Calculated properties

CaZnBr$_{2}$ (space group R$\bar{3}$m, rhombohedral); PET-OMAD-S (machine-learned potential) (remark: without LO-TO splitting); highest optical phonon frequency at Γ: 238 1/cm
LiRbTe (space group F$\bar{4}$3m, cubic); GGA-PBEsol (remark: without LO-TO splitting); highest optical phonon frequency at Γ: 131 1/cm
VPtSSe$_{3}$ (space group Pm, monoclinic); r2SCAN+D3(BJ) (remark: without LO-TO splitting); highest optical phonon frequency at Γ: 432 1/cm
LaAgO (space group P4/nmm, tetragonal); GGA-PBEsol (remark: without LO-TO splitting); highest optical phonon frequency at Γ: 445 1/cm
HfTiSn2C4 (space group P3m1); r2SCAN+D3(BJ) (remark: without LO-TO splitting); highest optical phonon frequency at Γ: 744 1/cm
Hf$_{2}$NbGa (space group P4/mmm, tetragonal); HSE (remark: without LO-TO splitting); highest optical phonon frequency at Γ: 191 1/cm
La$_{3}$AsS$_{2}$ (space group Immm, orthorhombic); GGA-PBEsol (remark: without LO-TO splitting); highest optical phonon frequency at Γ: 246 1/cm
In$_{6}$PAs$_{4}$Sb (space group Pmm2, orthorhombic); r²SCAN (remark: without LO-TO splitting); highest optical phonon frequency at Γ: 298 1/cm
CaB$_{2}$C$_{2}$ (space group Pnnm, orthorhombic); DFT-LDA (remark: without LO-TO splitting); highest optical phonon frequency at Γ: 1116 1/cm
Ti$_{2}$Pb (space group Cmcm, orthorhombic); r²SCAN (remark: without LO-TO splitting); highest optical phonon frequency at Γ: 255 1/cm
Sr$_{2}$Ge (space group Fm$\bar{3}$m, cubic); DFT-LDA (remark: without LO-TO splitting); highest optical phonon frequency at Γ: 123 1/cm
MgCdZn$_{2}$O$_{4}$ (space group Pmm2, orthorhombic); r²SCAN (remark: without LO-TO splitting); highest optical phonon frequency at Γ: 563 1/cm
Ti2Se3 (space group R-3c); HISS (remark: without LO-TO splitting); highest optical phonon frequency at Γ: 390 1/cm
TaWS$_{2}$Se$_{2}$ (space group P3m1, trigonal), +3% biaxial strain in the (0001) plane; r2SCAN+D3(BJ) (remark: without LO-TO splitting); highest optical phonon frequency at Γ: 394 1/cm
ordered In$_{0.2}$Ga$_{0.8}$N (space group R3m, rhombohedral); PET-OMat-S (machine-learned potential) (remark: without LO-TO splitting); highest optical phonon frequency at Γ: 689 1/cm
3R-MoS2 (space group R3m), at 2 GPa; vdW-DF-cx (remark: without LO-TO splitting); highest optical phonon frequency at Γ: 466 1/cm [experiment: MoS2 (P63/mmc) at ambient pressure: highest zone-centre phonon = 470 cm⁻¹ (300 K, infrared reflectivity)]
Ag$_{3}$Al (space group Imm2, orthorhombic); HSE (remark: without LO-TO splitting); highest optical phonon frequency at Γ: 233 1/cm
KSeO$_{2}$F (space group P2$_{1}$/m, monoclinic); r²SCAN (remark: without LO-TO splitting); highest optical phonon frequency at Γ: 908 1/cm
Zn2Ge2P2SbAs (space group P1), +0.8% biaxial strain in the (001) plane; GGA-PBEsol (remark: without LO-TO splitting); highest optical phonon frequency at Γ: 357 1/cm
Ga$_{3}$BP$_{3}$As (space group Amm2, orthorhombic), on the lattice of Ga3BP3Sb; r²SCAN (remark: without LO-TO splitting); highest optical phonon frequency at Γ: 567 1/cm
InAl$_{3}$Sb$_{2}$As$_{2}$ (space group Cm, monoclinic), +0.8% biaxial strain in the (010) plane; PET-MAD-S 1.6+D3(BJ) (machine-learned potential) (remark: without LO-TO splitting); highest optical phonon frequency at Γ: 353 1/cm
InAl$_{2}$BAs$_{4}$ (space group R3m, rhombohedral); GFN1-xTB (tight binding) (remark: without LO-TO splitting); highest optical phonon frequency at Γ: 598 1/cm
ScO$_{2}$ (space group C2/m, monoclinic), -1.5% uniaxial strain along [100]; HSE (remark: without LO-TO splitting); highest optical phonon frequency at Γ: 1049 1/cm
WO$_{3}$ (space group Pm$\bar{3}$m, cubic), +6.75% shear strain between [001] and [110]; HISS+SOC (remark: without LO-TO splitting); highest optical phonon frequency at Γ: 646 1/cm